The (11-20) facet of In3NPAs (space group P3m1) (4.0 Å thick film) was studied in PBEsol, where its E_vac − E_VBM equals 5.40 eV. Within HSE06@PBE, a sheet of MoSTe (space group R3m) (1-layer) (remark: doubtful) is found to have an E_vac − E_VBM of 6.06 eV. Within r2SCAN, the (100) facet of t-HfO2 (10.8 Å thick film) is found to have an E_vac − E_VBM of 6.07 eV. Within HSE06@PBE, the (010) facet of GaAlO3 (space group Cc) (5.6 Å thick film) is found to have an E_vac − E_VBM of 8.41 eV. Within PBEsol, the (100) surface of MgZn4O5 (space group I-4) (10.8 Å film) is found to have an E_vac − E_VBM of 5.98 eV. Within PBE, the (010) facet of Mg2ZnO3 (space group Immm) (8.6 Å thick film) is found to have an E_vac − E_VBM of 5.03 eV. Within r2SCAN, the (11-20) surface of PbSnSSe (space group R3m) (4.2 Å film) is found to have an E_vac − E_VBM of 4.88 eV. The (100) facet of orthorhombic ZnGeN2 (8.2 Å thick film) was studied in PBE, where its E_vac − E_VBM equals 5.50 eV. Within PBE+D3, the (001) facet of rutile-type MgH2 (15.0 Å thick film) is found to have an E_vac − E_VBM of 5.22 eV. The (11-20) facet of SrBiSbO6 (space group P312) (8.2 Å thick film) was studied in PBE+D3(BJ), where its E_vac − E_VBM equals 6.79 eV. Within HSE06, the (11-20) facet of ordered Li2S0.5Se0.5 (space group R-3m) (4.2 Å thick film) is found to have an E_vac − E_VBM of 5.84 eV. Within HSE06@PBE, the (11-20) facet of ordered Sn0.25Si0.75C (space group P3m1) (8.0 Å thick film) is found to have an E_vac − E_VBM of 5.45 eV. The (100) surface of SnSi3 (space group Pmn21) (8.1 Å film, hydrogen-capped) was studied in PBEsol, where its E_vac − E_VBM equals 4.66 eV. The (001) facet of InNbO4 (space group P2/c) (5.1 Å thick film) was studied in HSE03, where its E_vac − E_VBM equals 7.80 eV. The (110) surface of ZnO (space group F-43m) (6.4 Å film) was studied in r2SCAN, where its E_vac − E_VBM equals 6.10 eV. Experiment gives ZnO (P63mc) an ionisation energy of 7.82 eV (photoemission threshold). Within PBEsol, the (11-20) facet of ordered Mg0.5Cd0.5Se (space group P3m1) (6.4 Å thick film) is found to have an E_vac − E_VBM of 5.95 eV. A sheet of WSSe (space group P-3m1) (4 layers) was studied in HSE06@PBE, where its E_vac − E_VBM equals 4.62 eV. Within PBEsol, the (001) surface of Cu2S (space group P43212) (5.2 Å film) is found to have an E_vac − E_VBM of 4.68 eV. Within PBE+D3(BJ), a neutral Te-site vacancy (V_Te) (next to 1 Bi and 2 Sb) in a sheet of Bi3SbSe2Te4 (cell size N_atoms = 20) (remark: doubtful) is found to have an E_vac − E_VBM of 5.16 eV. Within PBE, the (11-20) facet of WAlN2 (space group P3m1) (5.9 Å thick film) is found to have an E_vac − E_VBM of 3.72 eV. Within optB88-vdW, the (010) facet of ordered Ga0.2Al0.8As (space group Cm) (6.0 Å thick film) is found to have an E_vac − E_VBM of 5.52 eV. Within PBEsol, the (100) facet of ordered Ga0.5Al0.5As (space group Pmn21) (4.0 Å thick film) is found to have an E_vac − E_VBM of 5.45 eV. Within LDA, a (010) film of CaF2 (≈8 Å thick, F → Cl substitution at the outermost F sites) is found to have an E_vac − E_VBM of 7.01 eV. The (010) facet of In3Al2GaP3As3 (space group Cm) (6.1 Å thick film) was studied in revPBE, where its E_vac − E_VBM equals 5.05 eV. A sheet of CdPb2Br6 was studied in WC, where its E_vac − E_VBM equals 6.88 eV. A sheet of InGa5Te6 (space group Cm) (2 layers) was studied in r²SCAN+D4, where its E_vac − E_VBM equals 5.11 eV. Within r²SCAN+D3(BJ), a sheet of Ga2AsI (space group Cm) (1-layer) (remark: doubtful) is found to have an E_vac − E_VBM of 4.58 eV. Within rev-vdW-DF2, a sheet of orthorhombic GeS (space group Pnma) (3-layer slab) is found to have an E_vac − E_VBM of 5.09 eV. In experiments on GeS (orthorhombic (GeS-type, Pnma)), the ionisation energy is 5.7 eV (photoemission). Within HSE06@PBE, a sheet of BiSbTe3 is found to have an E_vac − E_VBM of 5.43 eV. The (010) facet of ordered Hf0.5Ti0.5S2 (space group Cmmm) (12.6 Å thick film) was studied in HSE06, where its E_vac − E_VBM equals 6.54 eV. Within r²SCAN+D3(BJ), a sheet of Sn2SeS3 (space group P-3m1) (3 layers) is found to have an E_vac − E_VBM of 6.77 eV. Within PBEsol, the (0001) facet of hexagonal ZnTiO3 (4.6 Å thick film) is found to have an E_vac − E_VBM of 6.05 eV.